Simulation summary

Ga<sub>2</sub>Te<sub>5</sub> (I4/m); HSE06@PBE; calculated energy gap: 1.56 eV [measured: Ga2Te5 (I4/m): smallest direct gap 1.36 eV (film, optical absorption corrected for scattering)]
cubic perovskite SrTiO<sub>3</sub>, titanium-site bismuth (Bi<sub>Ti</sub>), 25% Bi; DFT (r2SCAN); calculated largest eigenvalue gap in the neighborhood of the Fermi level: 0.584 eV; calculated E<sub>LUMO</sub> − E<sub>HOMO</sub>: 0.000 eV [measured: undoped SrTiO3 (Pm-3m): band gap 3.2 eV (298 K)]
LiO<sub>4</sub>I (I4<sub>1</sub>/a), 2D slab, 1 layer; PBEsol+D3; formation energy per atom: -0.41 eV/atom
HfTiSi2 (Pmc21), (010) surface, 5.1 Å film; RPBE; DOS near E<sub>F</sub> (about ±0.2 eV): 1.115 states/eV per atom
beta-Ga<sub>2</sub>Se<sub>3</sub> (Cc), (010) surface, 11.7 Å film; DFT-PBE; VBM depth below vacuum: 5.36 eV
ZrSiC<sub>2</sub> (Cm); PET-MAD-S 1.6 (machine-learned potential); cell volume per atom: 12.9 Å^3/atom
ZnAg<sub>5</sub>Sb<sub>2</sub> (Cm), close pair; PET-OMat-S (machine-learned potential); pair binding energy (negative = bound): -0.037 eV
rutile-type RhO<sub>2</sub>, oxygen-site nitrogen (N<sub>O</sub>), 1 in 16; DFT-PBE; ΔE<sub>sub</sub>: 2.31 eV